{"formula": "LiAuO", "sg": "I4/mmm", "case": "on the lattice of LiAgO", "xc": "PBE", "remark": "without LO-TO splitting", "highest optical phonon frequency at Γ [cm^-1]": 599}
{"formula": "PtAgCu2", "sg": "P2", "xc": "PBEsol", "mean atomic volume [Å³/atom]": 14}
{"formula": "rutile-type TaO2", "xc": "r²SCAN", "remark": "doubtful: it includes the strain energy of another functional's geometry", "formation enthalpy [eV/atom]": -2.8}
{"formula": "Ba2LaSbO6", "sg": "C2/m", "xc": "r²SCAN", "computed energy gap [eV]": 4.8}
{"formula": "CoMoS2Se2", "case": "sheet, +3% uniaxial strain in its plane, at right angles to a shortest lattice vector", "xc": "PBE", "density of states N(E) averaged over approximately EF ± 0.2 eV [states/eV per atom]": 0.519, "degree of spin polarisation around EF [%]": 61.99, "largest on-site spin moment [μ_B]": 0.798, "strain energy Es [meV per atom]": 5.373, "uniaxial stress as force per unit width (positive for tension) [N/m]": 1.926}
{"formula": "AlN", "sg": "P63/mmc", "case": "started as P63/mmc", "xc": "MACE-MPA-0 (machine-learned potential)", "energy relative to wurtzite [meV per atom]": 685.3}
{"formula": "TaMoCo4Ni2", "sg": "Amm2", "case": "+1.6% biaxial strain in the (010) plane", "xc": "LDA", "maximum first-shell Ni–neighbour separation r_max [angstrom]": 2.636, "out-of-plane strain ε⊥ for the (010) orientation [%]": -1.190}
{"formula": "Fe3CoB2", "sg": "Fmm2", "case": "+0.8% biaxial strain in the (010) plane", "xc": "LDA", "computed energy gap [eV]": 0.0}
{"formula": "Co2OS", "sg": "P-6m2", "case": "at 10 GPa", "xc": "WC", "remark": "doubtful", "density of states N(E) averaged over approximately EF ± 0.2 eV [states/eV per atom]": 0.543}
{"formula": "Mg2SnGeO6", "sg": "R3", "xc": "PBE", "computed energy gap [eV]": 2.4}
{"formula": "LaPb2NbO6", "sg": "Amm2", "case": "-1.5% biaxial strain in the (001) plane", "xc": "HSE06@PBE", "computed energy gap [eV]": 3.9}
{"formula": "Sr2ZrHfO6", "sg": "Pmm2", "xc": "PBE", "electron effective mass [m₀]": 0.59}
{"formula": "Ge3Si", "sg": "C2/m", "xc": "PBEsol", "minimum first-shell coordination distance d_min of Si [angstrom]": 2.387, "maximum first-shell Si–neighbour separation r_max [angstrom]": 2.429}
{"formula": "Cs4ZnHgCl8", "sg": "Pm", "xc": "r2SCAN+rVV10", "remark": "doubtful: it includes the strain energy of another functional's geometry", "formation enthalpy [eV/atom]": -1.9}
{"formula": "gamma-MgH2", "sg": "Pbcn", "xc": "TPSS", "harmonic mean of the directional hole effective masses [m₀]": 1.191}
{"formula": "Y2Sc5InN8", "sg": "C222", "xc": "r²SCAN", "electron effective mass [m₀]": 0.30}
{"formula": "AsGa2AlN4", "sg": "P-42m", "xc": "PET-OMat-S (machine-learned potential)", "formation enthalpy [eV/atom]": -0.2}
{"formula": "mullite-type Bi2Al4O9", "case": "-2.25% biaxial strain in the (001) plane", "xc": "GLLB-SC", "computed energy gap [eV]": 4.8}
{"formula": "defect chalcopyrite CdGa2Te4", "sg": "I-4", "xc": "PBE", "mean atomic volume [Å³/atom]": 34, "observed": "volume = 31.32 Å³/atom (diffraction)"}
{"formula": "InAlSb2", "sg": "R3m", "xc": "PET-MAD-S 1.6 (machine-learned potential)", "second-order elastic constant C44 [GPa]": 19.76, "Poisson's ratio νH in the Hill approximation": 0.292, "Vickers hardness HV from an empirical formula [GPa]": 3.375, "polycrystalline P-wave velocity [km/s]": 3.907, "transverse elastic wave velocity in the polycrystal [km/s]": 2.119, "θD^el [K]": 221.4}
{"formula": "PbHgTe2", "sg": "R3m", "case": "+3.6% biaxial strain in the (0001) plane, other dimensions held", "xc": "r2SCAN+D3(BJ)", "electron effective mass [m₀]": 0.19}
{"formula": "Mg7Ta", "sg": "Fm-3m", "xc": "PBE", "wavenumber of the lowest-lying optical phonon at the Brillouin zone centre (negative if imaginary) [cm^-1]": 89.69}
{"formula": "CoSb2", "sg": "Pnnm", "case": "-3% biaxial strain in the (010) plane", "xc": "MACE-MPA-0 (machine-learned potential)", "mean atomic volume [Å³/atom]": 20}
{"formula": "In3GaN4", "sg": "R3m", "xc": "CHGNet 0.3.0 (machine-learned potential)", "B0 [GPa]": 107}